crystal; symmetry; case; functional; remark; result; experimental value
VTaTe4; P2/m; -; DFT (PBEsol); -; net magnetic moment μ 0.21 μB/atom; -
GaAl2Sb3; P-3m1; -; HSEsol; -; calculated band gap 0.00 eV; -
Bi2GaSbTe6; -; two-dimensional crystal, in the unit cell of Bi2InSbTe6; DFT (PBE); -; calculated band gap 0.54 eV; -
Sn2GeSiO8; Cmm2; uniaxially strained by -3% along [001]; DFT (PBEsol); -; volume per atom 10.2 Å³ per atom; -
Ge2SbScTe5; P3m1; +2.4% biaxial strain in the (0001) plane; rVV10; -; "unit-cell edge length a 4.369 Å; c-axis length 16.86 Å; crystallographic density D_x 5.660 g/cc; mean distance to the closest neighbouring atom 2.978 Å; min. Te–1NN distance 2.939 Å; d_max from Te to its first coordination shell 3.196 Å"; -
HfBiCl; -; two-dimensional crystal, biaxial in-plane strain ε = +2%; DFT (PBE); without LO-TO splitting; highest phonon wavenumber at q = 0 (without LO–TO splitting) 271 1/cm; -
BiSb3Se2Te4; -; two-dimensional crystal, uniaxially strained by +1% along a shortest lattice vector, transverse dimensions unchanged; DFT (PBEsol); -; "mean distance to the closest neighbouring atom 2.973 Å; thickness between the outermost atoms 7.054 Å; min. Te–1NN distance 2.938 Å; d_max from Te to its first coordination shell 3.042 Å"; -
simple cubic germanium; Pm-3m; -; MACE-MPA-0 (machine-learned potential); -; volume per atom 19.9 Å³ per atom; Ge (Fd-3m): volume = 22.64 Å³/atom (298 K, diffraction)
BiSbTe3; -; two-dimensional crystal, biaxial in-plane strain ε = +1.5%; DFT (PBEsol); -; calculated band gap 0.63 eV; -
Fe2MnPd2Ni3; Pmm2; -; PET-OMat-S (machine-learned potential); not the ground state; compression modulus 159 GPa; -
rocksalt zinc oxide; -; +3% shear deformation between [110] and [001]; DFT (PBE); without LO-TO splitting; highest phonon wavenumber at q = 0 (without LO–TO splitting) 214 1/cm; ZnO (P63mc): highest zone-centre phonon = 552 cm⁻¹ (the silent B1 mode, at 10 K, by inelastic neutron scattering, on a single crystal)
Co3Pd5Ni2; P3m1; at p = 5 GPa; EAM (force field); -; volume per atom 12.8 Å³ per atom; -
B4 magnesium oxide; -; -; r2SCAN meta-GGA; -; volume per atom 11.7 Å³ per atom; MgO (Fm-3m): volume = 9.44 Å³/atom (diffraction)
Ti3Co3Ge2Si; P-6; -; DFT (PBEsol); -; "unit-cell edge length a 6.029 Å; c-axis length 3.727 Å; crystallographic density D_x 6.989 g/cc; mean distance to the closest neighbouring atom 2.396 Å; min. Ge–1NN distance 2.360 Å; d_max from Ge to its first coordination shell 2.631 Å"; -
PbGeSeTe; P4/mmm; -; DFT (PBEsol); -; "elastic stiffness coefficient c44 19.04 GPa; Poisson's ratio (Hill) 0.236; v_L (polycrystal) 3.637 km s⁻¹; speed of sound (shear waves, polycrystal) 2.138 km s⁻¹; Debye temperature from elastic wave velocities 230.1 K"; -
cubic perovskite strontium titanate; -; uniaxially strained by -2% along [110]; rigid-ion Morse (force field); -; volume per atom 12.0 Å³ per atom; unstrained SrTiO3 (Pm-3m): volume = 11.91 Å³/atom (diffraction)
YLuSi2O7; C2/m; (100)-plane biaxial strain: -1%; DFT-LDA; -; calculated minimum direct band gap 4.677 eV; -
Cd3Hg2S2Te3; Cm; -; DFT (PBEsol); doubtful: it includes the strain energy of another functional's geometry; ΔH_f -0.30 eV atom⁻¹; -
2H-tungsten diselenide; -; -; PET-OMat-S+D3(BJ) (machine-learned potential); -; volume per atom 20.0 Å³ per atom; volume = 20.26 Å³/atom (diffraction)
2H-germanium carbide; -; initial structure: wurtzite; PBEsol+D3(BJ); -; calculated minimum direct band gap 2.969 eV; -
vanadium dioxide; P4_2/mnm; in the unit cell of NbO2; SCAN; -; net magnetic moment μ 0.33 μB/atom; -
BaCaTi2O6; Imm2; -; SevenNet-0 (machine-learned potential); -; lowest optical phonon frequency at Γ (imaginary shown as negative) -100.1 1/cm; -
TaNb3P4; C2; +1.5% uniaxial strain along [100]; PET-OMAD-S (machine-learned potential); -; "E_strained − E_unstrained 3.509 meV atom⁻¹; applied uniaxial stress (σ > 0 for tension) 4.884 GPa"; -
titanium orthosilicate; P2; (100)-plane biaxial strain: +1.5%; DFT (PBEsol); doubtful; reciprocal of the direction-averaged inverse hole effective mass 2.586 mₑ; -